Within r2SCAN, Ca2AlBiO6 (space group R3) is found to have an average volume per atom of 12.8 Å³/atom.

WRu3Si2 (space group No. 123) was studied in r2SCAN, where its average volume per atom equals 13.1 Å³/atom.

K2NiF2Br2 (space group No. 12) was studied in HISS, where its average volume per atom equals 22.6 Å³/atom.

Experimentally, Sr2P2O7 (Pna21) has a volume of 14.42 Å³/atom (diffraction). Sr2P2O7 (space group No. 12) was studied in PBEsol, where its average volume per atom equals 14.7 Å³/atom.

Within optPBE-vdW, Ga2IBr (space group C2/m) is found to have an average volume per atom of 36.6 Å³/atom.

La2AsBi (space group No. 166) was studied in HSE06, where its average volume per atom equals 32.8 Å³/atom.

As measured, SrZn2 (Imma) has a volume of 24.28 Å³/atom (diffraction). Within SevenNet-0 (machine-learned potential), SrZn2 (space group No. 65) (remark: doubtful: the cell's symmetry or starting geometry may have kept it from a lower structure) is found to have an average volume per atom of 25.9 Å³/atom.

Within LDA, Na2PdC2 (space group No. 164) is found to have an average volume per atom of 17.0 Å³/atom.

Y4Sb3As (space group Pm-3m) was studied in PBEsol, where its average volume per atom equals 27.4 Å³/atom.

Zr2TiS3H3I3 (space group No. 8) was studied in LDA, where its average volume per atom equals 17.6 Å³/atom.

AlTe (space group No. 166) (-0.75% isotropic strain within the (0001) plane) was studied in r²SCAN+D3(BJ), where its average volume per atom equals 31.0 Å³/atom.

Cd2BeSeTe2 (space group Imm2) was studied in PBEsol, where its average volume per atom equals 27.7 Å³/atom.

Within r2SCAN, WSi2C3 (space group No. 44) is found to have an average volume per atom of 11.2 Å³/atom.

Zr3SeS5 (space group R3) was studied in rVV10, where its average volume per atom equals 23.6 Å³/atom.

HgPbSe2 (space group No. 115) (+3% isotropic strain within the (110) plane) was studied in PET-OMat-S (machine-learned potential), where its average volume per atom equals 35.9 Å³/atom.

MoAl4 (space group No. 87) was studied in SevenNet-0 (machine-learned potential) (remark: doubtful: it relaxed to a cell whose proportions differ from the given one's by over 8%), where its average volume per atom equals 15.3 Å³/atom.

AsCl2Br (space group P1) (at 2 GPa) was studied in rVV10, where its average volume per atom equals 26.7 Å³/atom.

Rh2Co3Ni (space group No. 12) (+2% uniaxial deformation along [001]) was studied in HSE12s (remark: doubtful: the cell isn't fully relaxed), where its average volume per atom equals 13.4 Å³/atom.

CsVSe2 (space group No. 15) was studied in r2SCAN, where its average volume per atom equals 35.0 Å³/atom.

A15 Mo3Sn (space group Pm-3n) was studied in LAK, where its average volume per atom equals 17.2 Å³/atom.

Experimentally, TiB2 (P6/mmm) has a volume of 8.59 Å³/atom (diffraction). AlB2-type TiB2 (space group No. 191) was studied in AM05, where its average volume per atom equals 8.4 Å³/atom.

ordered BeTe0.75Se0.25 (space group No. 38) (+1% isotropic strain within the (010) plane) was studied in HISS, where its average volume per atom equals 22.2 Å³/atom.

Within SevenNet-l3i5 (machine-learned potential), YTlSe2 (space group R-3m) is found to have an average volume per atom of 29.7 Å³/atom.

KIF (space group I4/mmm) was studied in HSE06, where its average volume per atom equals 28.6 Å³/atom.

LaNiAl3 (space group I-4m2) was studied in SevenNet-l3i5 (machine-learned potential), where its average volume per atom equals 19.4 Å³/atom.

Within HSE06, Sn5Si3C2 (space group R3m) is found to have an average volume per atom of 20.2 Å³/atom.

Within r²SCAN+D3(BJ)-ATM, CaAg4P2 (space group Cmmm) (-1.6% biaxial strain in the (001) plane) is found to have an average volume per atom of 17.8 Å³/atom.

Within PBEsol, Gd2Co2Si5Ge (space group No. 38) is found to have an average volume per atom of 15.6 Å³/atom.

Within r2SCAN, Mn2FeGa (space group F-43m) (-3% biaxial strain in the (001) plane) (remark: doubtful) is found to have an average volume per atom of 12.4 Å³/atom.

Within HISS, BaCoAsO6 (space group P312) is found to have an average volume per atom of 13.1 Å³/atom.

Al6P5As (space group P3m1) (at 1.5 GPa) was studied in GFN1-xTB (tight binding), where its average volume per atom equals 21.0 Å³/atom.

Nb5Pt (space group No. 12) was studied in PET-MAD-S 1.6 (machine-learned potential), where its average volume per atom equals 17.6 Å³/atom.